DFT results

Task: estimate the DFT (LDA) result for Nb3TiS8 (space group P-3m1, No. 164).
Answer: density of states within about 0.4 eV of the Fermi energy 0.521 states/eV per atom

Q: What does DFT-PBEsol give for Sr2RhMnN (space group P4/mmm) (remark: without LO-TO splitting)?
A: The highest phonon wavenumber at q = 0 (without LO–TO splitting) is 755 1/cm.

Task: estimate the DFT-PBEsol result for Ba2Au2HfS5 (space group C2/m).
Answer: density of states within about 0.2 eV of the Fermi energy 0.075 states/eV per atom

Q: What does DFT (LDA) give for SnIBr2 (space group C2/m) (-1% biaxial strain in the (001) plane)?
A: The average volume per atom is 35.3 Å^3/atom.

Task: estimate the SevenNet-l3i5 (machine-learned potential) result for Y3Ga2N5 (space group C2/m, No. 12).
Answer: ΔHf -0.96 eV/atom

Task: estimate the HSEsol result for GaAlNAs (space group Pmm2, No. 25) (ordered Pmm2 structure with 44% unlike-atom pairs).
Answer: computed bandgap 0.00 eV

Q: What does RPA@r2SCAN give for CaSrTeO5 (space group P1, No. 1)?
A: The ΔHf is -2.29 eV/atom.

Task: estimate the DFT-HSE06 result for MnCuO2 (space group P-1, No. 2) (+2% [100] uniaxial strain).
Answer: cell parameter a 2.937 angstrom, cell length b 3.171 angstrom, c lattice constant 5.866 angstrom, volumetric mass density 5.308 g/cm^3, avg. NN distance rNN 1.864 angstrom and shortest Mn–X distance (X in the first shell) 1.929 angstrom
Experiment gives MnCuO2 (triclinic distorted delafossite, C-1 setting, P-1) a = 5.575, b = 2.88, c = 5.893 Å (2 K, neutron powder diffraction, on the paper's own axes). Experiment gives unstrained MnCuO2 (crednerite, C2/m) a density of 5.3 g/cm³.